According to DFT (r2SCAN), orthorhombic NiSi₂P₃ (space group Imm2) (uniaxially strained by +1.5% along [001]) has a distance from Si to its farthest first-shell neighbor of 2.275 Å and a mean ε_trans of -0.475 %.
According to hybrid DFT (HSE06), Sr6AsP2At3 (space group C2/m) (+2% uniaxial strain along [100]) has a calculated minimum vertical band gap of 2.187 eV.
According to rVV10, C4H5N3O2 (space group P1) (remark: doubtful) has an electron effective mass m* of 2.54 m_e.
According to PET-OMat-S (machine-learned potential), Ti3Mo2C2N3 (space group R3m) has a frequency of the lowest Γ-point optical mode (negative values denote imaginary frequencies) of 78.81 cm-1.
At the DFT (r2SCAN) level, IrPb (space group Cmcm) shows a ΘD (elastic) of 219.7 K.
According to DFT (r2SCAN), trigonal Ag₈CuSb₃ (space group P3m1) has a density ρ of 9.025 g/cm³, an average distance from each atom to its closest neighbor of 2.849 Å, a lattice constant a of 3.101 Å, a c lattice constant of 28.54 Å and a mean first-shell distance at the Sb site of 3.087 Å.
At the DFT (PBEsol) level, triclinic BeZnSi₂As₄ (space group P1) shows an E_f of -0.18 eV/atom.
According to MS2, cubic ScAuLiAl (space group F-43m) has a calculated minimum vertical band gap of 1.165 eV.
At the HSE12s level, cubic CoGe (cobalt monogermanide) (space group F-43m) shows a density of states within about 0.2 eV of the Fermi energy of 0.355 states/eV per atom and an average Fermi velocity of 7.571 10⁵ m/s.
According to WC, tetragonal Ba₂NiGe₂O₇ (space group P-42₁m) has a net magnetization of 0.17 Bohr magnetons per atom.
According to HSE06+D3, triclinic TeSe (space group P1) has a volume per atom of 31.5 Å³ per atom.
According to GLLB-SC, trigonal MgZn₅Se₂Te₄ (space group P3m1) (ε_biax = +2.4% in the (0001) plane) has a calculated minimum vertical band gap of 1.486 eV.
According to TM, Cu5Ni (space group P4/mmm) (remark: doubtful: it includes the strain energy of another functional's geometry) has an E_f of 0.01 eV/atom.
According to MACE-MPA-0 (machine-learned potential), ScZn5 (space group P6/mmm) (remark: without LO-TO splitting) has an ω_max(Γ) of 266 cm-1.
At the HSE06+D3 level, trigonal Hf₂ZrSn₂Se₁₀ (space group P-3m1) (ε_biax = +1% in the (0001) plane) shows an out-of-plane strain normal to (0001) of -0.564 %.
At the BLYP level, tetragonal Sr₂CoSbO₆ (space group I4/m) (using the Sr₂CoBiO₆ cell parameters) shows a density of states within about 0.2 eV of the Fermi energy of 0.702 states/eV per atom, a spin polarization near EF of -76.62 % and a highest spin magnetic moment among all atomic sites of 2.760 μ_B.
According to PET-OMat-S (machine-learned potential), Pd3Co2 (space group Cmmm) (remark: without LO-TO splitting) has an ω_max(Γ) of 251 cm-1.
At the DFT (LDA) level, tetragonal CoPt₃ (space group P4/nmm) (using the CoMn₃ cell parameters) shows a density of states within about 0.2 eV of the Fermi energy of 1.099 states/eV per atom, a spin polarization near EF of -11.51 %, a MCA energy (positive for easy-axis anisotropy) of -0.016 meV/atom, an E_MCA/V (easy axis positive) of -0.251 MJ/m³ and an orbital magnetic moment μL of the most magnetic species of 0.011 μ_B. Measurements on CoPt3 (phase not stated) find a magnetic anisotropy constant of 0.38 MJ/m³ (uniaxial perpendicular Ku, polycrystalline MBE film grown on silica at 300 C).
At the PET-MAD-S 1.6 (machine-learned potential) level, CaIn2Po4 (space group I422) (remark: without LO-TO splitting) shows an ω_max(Γ) of 164 cm-1.
At the PET-OMat-S (machine-learned potential) level, DyAgCu4 (space group F-43m) (+2% biaxial strain in the (111) plane) shows an elastic strain energy of 4.818 meV/atom and an average in-plane normal stress (+ tensile, − compressive) of 2.502 GPa.
At the DFT (r2SCAN) level, Zr3PdNi3P4 (space group Pm) (on the lattice of Zr3PdNi3As4) shows a density of states within about 0.4 eV of the Fermi energy of 0.340 states/eV per atom.
At the DFT (LDA) level, rhombohedral Sc₂FeCo₃ (space group R-3m) (remark: doubtful; without LO-TO splitting) shows an ω_max(Γ) of 347 cm-1.
According to GW (G0W0@HSE06), monoclinic InAl₃BP₅ (space group Cm) has a calculated band gap Eg of 2.03 eV.
According to SevenNet-0 (machine-learned potential), rhombohedral LaCdPTe (space group R-3m) has a c11 of 41.73 GPa, a c12 of 11.97 GPa, a c13 of 0.01 GPa, a c33 of 0.02 GPa and a c44 of 0.00 GPa.
At the DFT (PBEsol) level, B2 MnPd (space group Pm-3m) (-2.4% biaxial strain in the (001) plane) (remark: not the ground state) shows a volume per atom of 14.5 Å³ per atom. In experiments on unstrained MnPd (Pm-3m), the volume is 15.63 Å³/atom (diffraction).
At the RPA@PBEsol level, rhombohedral NbCo (space group R-3m) (remark: doubtful: it includes the strain energy of another functional's geometry) shows an E_f of 0.29 eV/atom.
At the r2SCAN+D3(BJ) level, WNb2S4Se2 (space group P-6m2) shows a density of states within about 0.2 eV of the Fermi energy of 0.645 states/eV per atom.
According to r2SCAN+D3(BJ), C10H6B2F4N4 (space group C2/m) (at 2 GPa) has a calculated minimum vertical band gap of 3.969 eV.
At the DFT (PBEsol) level, LaPdGaSi (space group Cmcm) (remark: without LO-TO splitting) shows an ω_max(Γ) of 321 cm-1.
According to DD-r2SCANH, tetragonal NaPbSeF (space group P4/nmm) has a calculated minimum vertical band gap of 2.867 eV.
According to DD-r2SCANH, trigonal Mg₂BeCd₃Te₆ (space group P3m1) has a calculated band gap Eg of 2.31 eV.
According to HISS, monoclinic HfZrW₂C₄ (space group P2/m) has a calculated band gap Eg of 0.00 eV.